Simulation summary

compound & space group & case & experiment & functional & result \\
\hline
orthorhombic GaY3S6 & Cmc21 & - & - & r²SCAN & maximum directional lattice thermal conductivity at 300 K from the Boltzmann transport equation with r2SCAN 4.03 W/mK \\
Ba3Zn3(TeO6)(PO4)2 & P321 & - & - & r²SCAN & maximum directional lattice thermal conductivity at 300 K from the Boltzmann transport equation with r2SCAN 2.14 W/mK \\
trigonal BiGeTe3 & P-31m & - & - & r2SCAN+D4 & maximum directional lattice thermal conductivity at 300 K from the Boltzmann transport equation with r2SCAN 2.69 W/mK \\
apatite-type strontium chlorovanadate & - & - & - & r²SCAN & maximum directional lattice thermal conductivity at 300 K from the Boltzmann transport equation with r2SCAN 1.15 W/mK \\
tetragonal SnZnLi2Se4 & I-42m & - & - & r2SCAN+rVV10 & maximum directional lattice thermal conductivity at 300 K from the Boltzmann transport equation with r2SCAN 11.74 W/mK \\
orthorhombic NbLa3O7 & Pnma & - & - & r²SCAN & maximum directional lattice thermal conductivity at 300 K from the Boltzmann transport equation with r2SCAN 2.28 W/mK \\
HoAl3(BO3)4 & R32 & - & - & r²SCAN & maximum directional lattice thermal conductivity at 300 K from the Boltzmann transport equation with r2SCAN 10.19 W/mK \\
trigonal HgMgSeS & P3m1 & - & - & r2SCAN+rVV10 & maximum directional lattice thermal conductivity at 300 K from the Boltzmann transport equation with r2SCAN 2.38 W/mK \\
Zn2SnSiN4 & Pmn21 & - & - & r²SCAN & maximum directional lattice thermal conductivity at 300 K from the Boltzmann transport equation with r2SCAN 41.22 W/mK \\
CuInSiTe4 & I-4 & - & - & r2SCAN+rVV10 & maximum directional lattice thermal conductivity at 300 K from the Boltzmann transport equation with r2SCAN 5.26 W/mK \\
trigonal CuLuS2 & P3m1 & - & - & r²SCAN & maximum directional lattice thermal conductivity at 300 K from the Boltzmann transport equation with r2SCAN 5.99 W/mK \\
orthorhombic Zn2CdS3 & Cmc21 & temperature: 300 & - & r²SCAN & maximum directional lattice thermal conductivity at 300 K from the Boltzmann transport equation with r2SCAN 11.83 W/mK; Tr(κ_L)/3 of the isotopically pure material at 300 K (BTE, r2SCAN functional) 11.89 W/mK; four-phonon scattering fraction for heat-carrying modes at 300 K from the Boltzmann transport equation with r2SCAN 18.0 %; phonon mean free path at which the normalized cumulative κ_L reaches 0.5 (BTE with r2SCAN, T = 300 K) 230.1 nm; a-axis lattice thermal conductivity at 300 K (r2SCAN, phonon BTE) 11.24 W/mK; lattice thermal conductivity along the b axis at 300 K (BTE, r2SCAN) 11.83 W/mK \\
thortveitite (scandium disilicate) & - & temperature: 300 & thermal conductivity 9.3 W/(m K) (polycrystal, 295 K, steady-state thermoreflectance) & r²SCAN & maximum directional lattice thermal conductivity at 300 K from the Boltzmann transport equation with r2SCAN 11.10 W/mK; Tr(κ_L)/3 of the isotopically pure material at 300 K (BTE, r2SCAN functional) 10.07 W/mK; four-phonon scattering fraction for heat-carrying modes at 300 K from the Boltzmann transport equation with r2SCAN 14.3 %; phonon mean free path at which the normalized cumulative κ_L reaches 0.5 (BTE with r2SCAN, T = 300 K) 40.9 nm; a-axis lattice thermal conductivity at 300 K (r2SCAN, phonon BTE) 10.02 W/mK; lattice thermal conductivity along the b axis at 300 K (BTE, r2SCAN) 9.32 W/mK \\
double perovskite TaScBa2O6 & - & - & - & r²SCAN & maximum directional lattice thermal conductivity at 300 K from the Boltzmann transport equation with r2SCAN 7.54 W/mK \\
AgGaTeSe & Cc & temperature: 300 & - & r²SCAN & maximum directional lattice thermal conductivity at 300 K from the Boltzmann transport equation with r2SCAN 1.14 W/mK; Tr(κ_L)/3 of the isotopically pure material at 300 K (BTE, r2SCAN functional) 1.09 W/mK; four-phonon scattering fraction for heat-carrying modes at 300 K from the Boltzmann transport equation with r2SCAN 23.4 %; phonon mean free path at which the normalized cumulative κ_L reaches 0.5 (BTE with r2SCAN, T = 300 K) 36.9 nm; a-axis lattice thermal conductivity at 300 K (r2SCAN, phonon BTE) 1.13 W/mK; lattice thermal conductivity along the b axis at 300 K (BTE, r2SCAN) 1.03 W/mK \\
Zn2SiO4-III & Pnma & - & - & r²SCAN & maximum directional lattice thermal conductivity at 300 K from the Boltzmann transport equation with r2SCAN 12.90 W/mK \\